Computed values

Compound, Space group, System, experiment, Theory, Remark, Result
tetragonal Mn₂AuZn, P4/mmm, +1.5% [110] uniaxial strain, -, WC, not the ground state, magnetic moment per atom 1.91 μ_B/atom
trigonal MnRuCo₂Sn₂, P3̄m1, using the MnRuCo₂Ge₂ cell parameters, -, DFT (PBE), -, computed bandgap 0.00 eV
cubic RbAgF₃, Pm3̄m, optimized from Pm-3m input geometry, RbAgF3 (I4/mcm): volume = 16.94 Å³/atom (diffraction), SevenNet-0 (machine-learned potential), -, volume per atom 17.4 Å³ per atom
hexagonal Ni₂Si, P6̄2m, at a pressure of 5 GPa, -, DFT (PBE), -, DOS within ~0.2 eV of E_F 0.391 states/eV per atom
Cu2InAlO4, P-3m1, -, -, DFT (PBEsol), doubtful, m_h* (harmonic average over directions) 3.175 mₑ
orthorhombic ordered AgScTe₀.₅Se₁.₅, Fmm2, -, -, r2SCAN meta-GGA, -, frequency of the lowest Γ-point optical mode (negative values denote imaginary frequencies) 25.78 cm-1
orthorhombic BaGdGe, Pnma, -, -, PBE+U, -, length of lattice vector a 8.746 Å; unit-cell edge length b 4.999 Å; c-axis lattice parameter 8.883 Å
rhombohedral B₅N₃Sb₂, R3m, -, -, PET-MAD-S 1.6 (machine-learned potential), without LO-TO splitting, maximum zone-center phonon frequency (no LO-TO splitting) 1143 cm-1
rhombohedral ordered Sn₀.₁₂₅Si₀.₈₇₅C, R3m, -, -, GFN1-xTB (tight binding), -, CBM effective mass 0.51 mₑ
Sc2Y2AlN5, R3m, -, -, PET-OMat-S+D3(BJ) (machine-learned potential), -, volume per atom 11.9 Å³ per atom
hexagonal SrAgBi, P6₃/mmc, -, "a = 4.876, c = 8.48 Å", DFT (PBE), -, length of lattice vector a 4.944 Å; c-axis lattice parameter 8.781 Å; mass density 7.226 g/cm3; mean nearest-neighbor separation 3.103 Å
trigonal Mn₂AsBr, P3m1, -, -, rVV10, "doubtful: differences from other cells or methods may come from unequal k-meshes, smearings or other settings", maximum site-projected spin moment 3.518 Bohr magnetons
cubic Mg₂OsH₆, Fm3̄m, +1.5% biaxial strain parallel to (111), -, HSE06@PBE, -, computed minimum direct energy gap 4.585 eV
tetragonal Ni₂SiAl, P4/mmm, using the Ni₂GaAl cell parameters, -, DFT-LDA, -, DOS within ~0.2 eV of E_F 0.269 states/eV per atom; average Fermi velocity 7.969 10⁵ m/s; maximum site-projected spin moment 0.000 Bohr magnetons
orthorhombic Fe₆Co₅Ni, Pmmm, under +1.5% shear between [010] and [100], -, DFT (PBEsol), -, DOS within ~0.4 eV of E_F 0.901 states/eV per atom; near-E_F spin polarization -63.66 %; maximum site-projected spin moment 2.708 Bohr magnetons; energy relative to the unstrained structure 1.162 meV per atom; stress in shear 2.196 GPa
cubic YPdIn, F4̄3m, -, -, DFT (PBE), -, formation energy per atom -0.65 eV per atom